DFT results

Within DFT (PBE), MoWN2 (P6_3/mmc) (+1% uniaxial strain along [1-100]) is found to have a calculated Eg of 0.0 eV.

Within DFT (PBEsol), rutile stannic oxide (P4_2/mnm) (-1.5% uniaxial strain along [100]) is found to have a calculated Eg of 1.1 eV. Experiment gives SnO2 (P42/mnm) a band gap of 3.5 eV (n-type electrode).

Within DFT (PBEsol), NiCoF4 (P2_1/c) (-2.25% uniaxial strain along [010]) is found to have a calculated Eg of 0.4 eV.

SnTiS4 (P-3m1) was studied in PBEsol0, where its calculated Eg equals 1.7 eV.

Within DFT (PBE), MoSi (Cmmm) is found to have a calculated Eg of 0.0 eV.

Within PBE+D3(BJ), beta-GaSe (P63/mmc) is found to have a calculated Eg of 0.8 eV. When it is measured, the band gap is 2.01 eV (295 K, photoluminescence peak).

Within rev-vdW-DF2, Li2TaNbO6 (R3) is found to have a calculated Eg of 4.1 eV.

PbSi9 (I-4m2) was studied in TPSS (remark: doubtful: so small a gap may close between the k-points), where its calculated Eg equals 0.0 eV.

3R-molybdenum(IV) selenide was studied in LDA (VWN), where its calculated Eg equals 0.7 eV. In the lab, MoSe2 (R3m) shows an optical gap of 1.54 eV (nanostructure, 1 layer, photoluminescence).

Within WC, YCrO3 (Pnma) (remark: not the ground state) is found to have a calculated Eg of 1.1 eV.

rock-salt SrO (Fm-3m) was studied in GW (G0W0@PBEsol), where its calculated Eg equals 5.0 eV. Experimentally, SrO (Fm-3m) has a band gap of 5.8 eV.

Within r2SCAN0, Sc2SeTe2 (R3m) is found to have a calculated Eg of 2.0 eV.

Sr2MgReS6 (Fm-3m) (started as I4/mmm) was studied in DFT (r2SCAN), where its calculated Eg equals 0.0 eV.

Within hybrid DFT (HSE06), SbAlSe2Te (R3m) (on the lattice of SbScSe2Te) is found to have a calculated Eg of 0.7 eV.

Within hybrid DFT (HSE06), a nanosheet of MoSnSe3S is found to have a calculated Eg of 0.0 eV.

Within DFT-LDA, a sheet of SnSSe is found to have a calculated Eg of 0.9 eV.

Within DFT (PBE), Ge3Si3N8 (P-6) is found to have a calculated Eg of 3.3 eV.

AlGaInN3 (P3m1) (+1.5% biaxial strain in the (11-20) plane) was studied in DFT (PBE), where its calculated Eg equals 1.1 eV.

Ge3N4 (germanium(IV) nitride) (I-43d) (at 15 GPa) was studied in rev-vdW-DF2, where its calculated Eg equals 2.7 eV.

Within PBE+D3(BJ), Ta2ScBiSe8 (P2) is found to have a calculated Eg of 0.3 eV.

Within HSE06@PBE, Sn2Hf2SeS7 (P1) (+1.5% biaxial strain in the (001) plane, other dimensions held) (remark: doubtful: the step to a band edge, which was taken from another method's bands, may not hold here) is found to have a calculated Eg of 0.5 eV.

Within DFT (PBEsol), NaInCl4 (sodium tetrachloroindate) (R-3m) is found to have a calculated Eg of 1.7 eV.

SiGe (R3m) (-0.5% biaxial strain in the (0001) plane) was studied in DFT (r2SCAN), where its calculated Eg equals 0.7 eV. When Si0.5Ge0.5 (alloy, amorphous) is measured, the optical gap is 1.43 eV (film, hydrogenated a-Si,Ge:H, about 50 at.% Ge, magnetron sputtered, Tauc plot).

BaAg2SnSe4 (I222) (+3% uniaxial strain along [001]) was studied in PBE0, where its calculated Eg equals 1.4 eV. In experiments on unstrained BaAg2SnSe4 (I222), the band gap is 1.42 eV (298 K, diffuse reflectance).